formula  space group  case  method  remark  result  experiment
GaIn3P4  R3m  uniaxial strain ∥ [0001]: +2%  RPBE  -  energy relative to the unstrained cell 3.355 meV/atom; uniaxial stress, positive in tension 2.067 GPa  -
BiCs2AsO4  C2  lattice parameters set to Cs2BiSbO4 values  PBE  -  mean electron effective mass 0.93 electron masses  -
Mo2WN3  P-6m2  -  PET-OMat-S (machine-learned potential)  -  lowest optical phonon at the zone centre (negative if imaginary) 80.65 cm⁻¹  -
Sn2CdMgO6  R3  -  GW (G0W0@PBE)  -  calculated smallest direct gap 3.327 eV  -
Bi3SbTe6  R3m  -  PBE+D3(BJ)  -  lattice constant a 4.359 Å; lattice constant c 60.30 Å; density 7.603 g/cm³; mean distance to the nearest neighbour 3.084 Å  -
Al2PAs  R3m  under biaxial strain of +4.5% in the (0001) plane  PBEsol  -  strain normal to the (0001) plane -2.272 %  -
CuSe  Pmmn  on the lattice of CuTe  r2SCAN+D3(BJ)  -  mean distance to the nearest neighbour 2.431 Å; mean distance from the Se site to its 4 nearest neighbours 2.459 Å  -
Nb3CN2  P-3m1  -  PBE  doubtful: it includes the strain energy of another functional's geometry  formation energy -0.9 eV per atom  -
IrVS4  P2_1/c  P = 5 GPa  HSEsol  -  largest spin moment on one atom 2.106 μB  -
AlTlPAs  P3m1  -  TPSS  -  volume 25 Å³ per atom  -
h-BN  -  +0.75% shear, axes [11-20] and [1-100]  rev-vdW-DF2  -  lowest optical phonon at the zone centre (negative if imaginary) 36.55 cm⁻¹  -
Ga3AlIn2N6  P31m  -3% uniaxial strain along [1-100]  PBEsol  -  volume 12 Å³ per atom  -
cubic RuSrO3  Pm-3m  -  PBEsol  not the ground state  net magnetic moment 0.3 μB per atom  RuSrO3 (Pnma): saturation moment per atom = 0.32 μB
AgLi2F3  C2/m  -  PBE  -  energy relative to the P-3m1 structure 59.64 meV/atom  -
Nb2HfO6  C222  -  rev-vdW-DF2  -  density of states within about 0.2 eV of the Fermi level 0.626 states/eV per atom  -
RuBiO3  R3m  -  PET-OMat-S (machine-learned potential)  -  volume 13 Å³ per atom  -
MoWSe3Te  P3m1  uniaxial strain ∥ [1-100]: -1.5%  LDA  -  calculated smallest direct gap 1.116 eV  -
RuZrSr2O6  I4/m  uniaxial strain ∥ [001]: +0.8%  MACE-MPA-0 (machine-learned potential)  -  energy relative to the unstrained cell 0.607 meV/atom; uniaxial stress, positive in tension 1.790 GPa  -
SnAlAsSe  P4/mmm  -  PET-OMat-S (machine-learned potential)  -  formation energy -0.2 eV per atom  -
Ga3PdSr  Cmcm  -  r2SCAN  -  lattice constant a 6.429 Å; lattice constant b 10.42 Å; lattice constant c 6.012 Å; density 6.649 g/cm³; mean distance to the nearest neighbour 2.671 Å; shortest distance from Pd to its first shell of neighbours 2.515 Å  -
SnS  P6_3/mmc  -  rVV10  -  bulk modulus 52 GPa  SnS (Pnma): bulk modulus = 38.68 GPa (polycrystal, 97% dense, ultrasonic speeds)
HfTi2VO8  Cmmm  -  PBE  doubtful: it includes the strain energy of another functional's geometry  formation energy -2.9 eV per atom  -
ZnCdTe2  R3m  under biaxial strain of -2% in the (0001) plane  GLLB-SC  -  mean electron effective mass 0.08 electron masses  -
CdPbS2  Cm  -  PBEsol  -  formation energy -0.5 eV per atom  -
In5P2Sb3  R3m  under biaxial strain of -2.25% in the (11-20) plane  PBEsol  -  calculated band gap 0.0 eV  -
AlN  Fm-3m  under biaxial strain of -2% in the (111) plane  MACE-MPA-0 (machine-learned potential)  -  energy relative to the unstrained cell 15.11 meV/atom; mean in-plane stress, positive in tension -15.31 GPa  -
Al8Te2Se3S3  Cm  under biaxial strain of -2.25% in the (100) plane  r2SCAN+D3(BJ)  -  mean electron effective mass 0.50 electron masses  -
VMn  Pm-3m  -  LDA  -  density of states at the Fermi level 0.289 states/eV per atom; mean Fermi velocity 6.093 10⁵ m/s  -
FePdNi  Imm2  -  BLYP  -  density of states within about 0.2 eV of the Fermi level 0.727 states/eV per atom; mean Fermi velocity 3.532 10⁵ m/s; spin polarisation near the Fermi level -60.31 %; largest spin moment on one atom 2.975 μB  -
CuCo2Ni  R-3m  -  EAM (force field)  -  volume 11 Å³ per atom  -
MgCdSSe  P3m1  uniaxial strain ∥ [1-100]: +1%  CHGNet 0.3.0 (machine-learned potential)  -  volume 27 Å³ per atom  -
Mo5W3N8  C2/m  uniaxial strain ∥ [001]: +2%  PBEsol  -  volume 10 Å³ per atom  -